Q: What does DFT-PBEsol give for Li$_{2}$GaF$_{5}$ (P4/mmm) (remark: without LO-TO splitting)?
A: The highest optical phonon frequency at Γ is 674 cm-1.

Task: estimate the DFT-PBEsol result for Hf$_{2}$ZrS$_{6}$ (Cm) (-1% uniaxial deformation along [100]) (remark: without LO-TO splitting).
Answer: highest optical phonon frequency at Γ 403 cm-1

Task: estimate the DFT-PBEsol result for Y2PtTe (R-3m) (remark: without LO-TO splitting).
Answer: highest optical phonon frequency at Γ 171 cm-1

Q: What does DFT (r2SCAN) give for ordered PbHgSe$_{1.5}$Te$_{0.5}$ (P3m1) (remark: without LO-TO splitting)?
A: The highest optical phonon frequency at Γ is 151 cm-1.

Q: What does PET-OMat-S (machine-learned potential) give for NbPdZn2 (P4/mmm) (remark: without LO-TO splitting)?
A: The highest optical phonon frequency at Γ is 214 cm-1.

Task: estimate the PET-MAD-S 1.6+D3(BJ) (machine-learned potential) result for MgSe (R3m) (+1.6% uniaxial strain along [1-100], other dimensions held) (remark: without LO-TO splitting).
Answer: highest optical phonon frequency at Γ 319 cm-1

Q: What does rVV10 give for MgBr$_{2}$ (R-3m) (remark: without LO-TO splitting)?
A: The highest optical phonon frequency at Γ is 286 cm-1.

Task: estimate the DFT-PBEsol result for BaRu$_{2}$Sb$_{2}$ (I4/mmm) (remark: without LO-TO splitting).
Answer: highest optical phonon frequency at Γ 244 cm-1

Q: What does MACE-MPA-0 (machine-learned potential) give for AuInAg (R-3m) (remark: without LO-TO splitting)?
A: The highest optical phonon frequency at Γ is 133 cm-1.

Task: estimate the PET-OMAD-S+D3(BJ) (machine-learned potential) result for As2SSe2 (C2/m) (remark: without LO-TO splitting).
Answer: highest optical phonon frequency at Γ 295 cm-1

Q: What does DFT-PBEsol give for RhAl$_{3}$S$_{6}$ (R-3) (+0.8% uniaxial deformation along [0001]) (remark: without LO-TO splitting)?
A: The highest optical phonon frequency at Γ is 397 cm-1.

Task: estimate the PET-OMat-S+D3(BJ) (machine-learned potential) result for Ca$_{2}$SbN$_{3}$ (C2/c) (remark: without LO-TO splitting).
Answer: highest optical phonon frequency at Γ 651 cm-1

Q: What does r2SCAN+D3(BJ) give for HfPbSe$_{3}$Te (P3m1) (remark: without LO-TO splitting)?
A: The highest optical phonon frequency at Γ is 203 cm-1.

Q: What does DFT-PBEsol give for VFeB$_{2}$ (Amm2) (P = 10 GPa) (remark: without LO-TO splitting)?
A: The highest optical phonon frequency at Γ is 855 cm-1.

Task: estimate the DFT (r2SCAN) result for Hf$_{2}$CrMn$_{3}$ (R-3m) (-0.75% uniaxial deformation along [1-100]) (remark: doubtful; without LO-TO splitting).
Answer: highest optical phonon frequency at Γ 345 cm-1

Task: estimate the DFT (r2SCAN) result for trirutile MgTa$_{2}$O$_{6}$ (+3% equibiaxial strain in (001)) (remark: without LO-TO splitting).
Answer: highest optical phonon frequency at Γ 848 cm-1

Q: What does DFT (r2SCAN) give for Sc$_{4}$IrAu (P4/mmm) (in the Ti$_{4}$IrAu lattice) (remark: doubtful: the run may have ended in a false, metastable or unconverged electronic or spin state; without LO-TO splitting)?
A: The highest optical phonon frequency at Γ is 303 cm-1.

Task: estimate the DFT-PBEsol result for TiGe$_{2}$ (I4/mmm) (in the MoGe$_{2}$ lattice) (remark: without LO-TO splitting).
Answer: highest optical phonon frequency at Γ 241 cm-1

Task: estimate the DFT (r2SCAN) result for Nb5Ag (Cmmm) (on the lattice of Nb5Cu) (remark: without LO-TO splitting).
Answer: highest optical phonon frequency at Γ 245 cm-1

Q: What does DFT (r2SCAN) give for NiAuPb$_{2}$ (P-3m1) (-1.2% equibiaxial strain in (10-10)) (remark: without LO-TO splitting)?
A: The highest optical phonon frequency at Γ is 204 cm-1.

Task: estimate the DFT (r2SCAN) result for LaMo$_{2}$Si$_{2}$C (P4/mmm) (remark: without LO-TO splitting).
Answer: highest optical phonon frequency at Γ 505 cm-1

Task: estimate the PET-OMat-S (machine-learned potential) result for LiZrIrSn (F-43m) (remark: without LO-TO splitting).
Answer: highest optical phonon frequency at Γ 364 cm-1

As measured, unstrained ZnO (P63mc) has a highest zone-centre phonon of 551.7 cm⁻¹ (single crystal, 10 K, inelastic neutron scattering).
Task: estimate the DFT-PBEsol result for B3 ZnO (-1.2% uniaxial deformation along [001]) (remark: without LO-TO splitting).
Answer: highest optical phonon frequency at Γ 389 cm-1

Task: estimate the SevenNet-0 (machine-learned potential) result for Pt$_{3}$Ni$_{2}$Au (P4/mmm) (P = 10 GPa) (remark: without LO-TO splitting).
Answer: highest optical phonon frequency at Γ 234 cm-1

Q: What does DFT-PBEsol give for Lu$_{2}$S$_{2}$Te (Immm) (remark: without LO-TO splitting)?
A: The highest optical phonon frequency at Γ is 318 cm-1.

Task: estimate the WC result for KNaZnTe2 (I-4m2) (remark: without LO-TO splitting).
Answer: highest optical phonon frequency at Γ 239 cm-1

Q: What does CHGNet 0.3.0+D3(BJ) (machine-learned potential) give for Sn2S3Se (P-1) (+1.6% biaxial strain in the (100) plane, other dimensions held) (remark: without LO-TO splitting)?
A: The highest optical phonon frequency at Γ is 264 cm-1.

Task: estimate the r2SCAN+D3(BJ) result for HfSnPtSe$_{6}$ (Cm) (remark: without LO-TO splitting).
Answer: highest optical phonon frequency at Γ 244 cm-1

Experiment gives NiSi (Pnma) a highest zone-centre phonon of 398 cm⁻¹ (film, Raman scattering at room temperature).
Q: What does PET-MAD-S 1.6 (machine-learned potential) give for NiSi (Pmmn) ([010], [100] shear strain component = +1.5%) (remark: without LO-TO splitting)?
A: The highest optical phonon frequency at Γ is 426 cm-1.

Q: What does hybrid DFT (HSE06) give for HfZrRuZn (I4/mmm) (on the lattice of HfNbRuZn) (remark: without LO-TO splitting)?
A: The highest optical phonon frequency at Γ is 259 cm-1.

Q: What does vdW-DF-cx give for ζ′-Au$_{5}$Sn (P = 20 GPa) (remark: without LO-TO splitting)?
A: The highest optical phonon frequency at Γ is 205 cm-1.

Q: What does PET-OMAD-S (machine-learned potential) give for FeAsS (P21/c) (at 1.5 GPa) (remark: without LO-TO splitting)?
A: The highest optical phonon frequency at Γ is 467 cm-1.